Simulation summary

Calculations on GaAlB2N4 (P3m1) with PET-MAD-S 1.6 (machine-learned potential) yield a polycrystalline shear modulus in the Voigt-Reuss-Hill approximation of 153.8 GPa, an E_Hill of 385.4 GPa, a stiffness matrix element C11 of 446.8 GPa, a stiffness matrix element C12 of 179.5 GPa, a stiffness matrix element C13 of 93.11 GPa and a stiffness matrix element C33 of 739.9 GPa.

Calculations on Al4SbAs3 (P-43m) (on the lattice of Ga4SbAs3) with GFN1-xTB (tight binding) yield a polycrystalline shear modulus in the Voigt-Reuss-Hill approximation of 21.91 GPa, an E_Hill of 54.74 GPa, a stiffness matrix element C11 of 57.66 GPa, a stiffness matrix element C12 of 25.76 GPa, a stiffness matrix element C44 of 27.10 GPa and a Poisson's ratio (Hill) of 0.249.

Calculations on ThIrCd (P-62m) with MACE-MPA-0 (machine-learned potential) yield a polycrystalline shear modulus in the Voigt-Reuss-Hill approximation of 28.99 GPa, an E_Hill of 80.23 GPa, a stiffness matrix element C11 of 142.1 GPa, a stiffness matrix element C12 of 97.34 GPa, a stiffness matrix element C13 of 101.3 GPa and a stiffness matrix element C33 of 151.9 GPa.

With PET-OMat-S (machine-learned potential), we obtain for HfWN2 (Imm2) a polycrystalline shear modulus in the Voigt-Reuss-Hill approximation of 169.4 GPa, an E_Hill of 427.8 GPa, a Poisson's ratio (Hill) of 0.263, a polycrystalline P-wave velocity of 6.006 km/s, a polycrystalline transverse sound velocity of 3.405 km/s and a Debye temperature (elastic) of 505.4 K.

With r²SCAN, we obtain for LaZnSbO (P4/nmm) a polycrystalline shear modulus in the Voigt-Reuss-Hill approximation of 15.89 GPa, an E_Hill of 44.14 GPa, a stiffness matrix element C11 of 149.0 GPa, a stiffness matrix element C12 of 33.47 GPa and a stiffness matrix element C13 of 40.60 GPa.

With PET-MAD-S 1.6 (machine-learned potential), we obtain for Cs2AgBiSb2 (P-4m2) a polycrystalline shear modulus in the Voigt-Reuss-Hill approximation of 7.25 GPa, an E_Hill of 19.13 GPa, a stiffness matrix element C11 of 27.60 GPa, a stiffness matrix element C12 of 16.49 GPa, a stiffness matrix element C13 of 10.63 GPa and a stiffness matrix element C33 of 28.79 GPa.

With LDA, we obtain for MgZnSe2 (R-3m) (remark: doubtful: the cell is unstable against strain in DFT) a polycrystalline shear modulus in the Voigt-Reuss-Hill approximation of 34.41 GPa, an E_Hill of 89.78 GPa, a stiffness matrix element C11 of 125.6 GPa, a stiffness matrix element C12 of 60.74 GPa, a stiffness matrix element C13 of 43.67 GPa and a stiffness matrix element C33 of 142.1 GPa.

With r²SCAN, we obtain for B1 InN a polycrystalline shear modulus in the Voigt-Reuss-Hill approximation of 106.3 GPa, an E_Hill of 267.7 GPa, a stiffness matrix element C11 of 289.0 GPa, a stiffness matrix element C12 of 133.9 GPa and a stiffness matrix element C44 of 131.3 GPa.

With GFN1-xTB (tight binding), we obtain for Pd a polycrystalline shear modulus in the Voigt-Reuss-Hill approximation of 12.92 GPa, an E_Hill of 37.67 GPa, a stiffness matrix element C11 of 154.9 GPa, a stiffness matrix element C12 of 147.0 GPa, a stiffness matrix element C44 of 26.91 GPa and a Poisson's ratio (Hill) of 0.458. Experiment gives it a shear modulus of 43.5 GPa (fcc), a Young's modulus of 123 GPa (polycrystal, 293 K), a C11 of 227.1 GPa (single crystal, 300 K), a C12 of 173 GPa (fcc), a C44 of 71.7 GPa (single crystal) and a Poisson's ratio of 0.39 (fcc, 298 K, annealed).

With PET-OMAD-S (machine-learned potential), we obtain for CdZn7S6Te2 (P3m1) a polycrystalline shear modulus in the Voigt-Reuss-Hill approximation of 26.48 GPa, an E_Hill of 69.79 GPa, a stiffness matrix element C11 of 100.7 GPa, a stiffness matrix element C12 of 47.98 GPa, a stiffness matrix element C13 of 39.58 GPa and a stiffness matrix element C33 of 119.9 GPa.

With PET-OMat-S (machine-learned potential), we obtain for Cd6S3SeTe2 (P3m1) a polycrystalline shear modulus in the Voigt-Reuss-Hill approximation of 10.75 GPa, an E_Hill of 29.81 GPa, a stiffness matrix element C11 of 62.91 GPa, a stiffness matrix element C12 of 36.67 GPa, a stiffness matrix element C13 of 30.72 GPa and a stiffness matrix element C33 of 73.08 GPa.

Calculations on Ti3VO8 (Cm) with MACE-MPA-0 (machine-learned potential) yield a polycrystalline shear modulus in the Voigt-Reuss-Hill approximation of 50.65 GPa and an E_Hill of 136.8 GPa.

With PBE, we obtain for cubic SrTiO3 (Pm-3m) a polycrystalline shear modulus in the Voigt-Reuss-Hill approximation of 108.9 GPa, an E_Hill of 269.4 GPa, a stiffness matrix element C11 of 314.0 GPa, a stiffness matrix element C12 of 98.66 GPa and a stiffness matrix element C44 of 109.8 GPa. Measurements on it find a shear modulus of 112.8 GPa (pulse-echo ultrasonics at ambient conditions), a Young's modulus of 267 GPa, a C11 of 318.1 GPa (single crystal, 293 K, ultrasonic), a C12 of 103 GPa (cubic, single crystal, 298 K, adiabatic) and a C44 of 127 GPa (cubic).

Calculations on MnFePtNi (Pmmm) with MACE-MPA-0 (machine-learned potential) (remark: not the ground state) yield a polycrystalline shear modulus in the Voigt-Reuss-Hill approximation of 89.66 GPa and an E_Hill of 231.2 GPa.

With LDA, we obtain for GeSi7 (P-43m) a polycrystalline shear modulus in the Voigt-Reuss-Hill approximation of 61.84 GPa, an E_Hill of 152.2 GPa, a stiffness matrix element C11 of 156.7 GPa, a stiffness matrix element C12 of 62.71 GPa and a stiffness matrix element C44 of 74.32 GPa.

With PBE+D4, we obtain for Ga2PAs (P-4m2) (constrained to the Al2PAs lattice) a polycrystalline shear modulus in the Voigt-Reuss-Hill approximation of 47.63 GPa, an E_Hill of 118.1 GPa, a stiffness matrix element C11 of 148.4 GPa, a stiffness matrix element C12 of 25.12 GPa and a stiffness matrix element C13 of 53.75 GPa.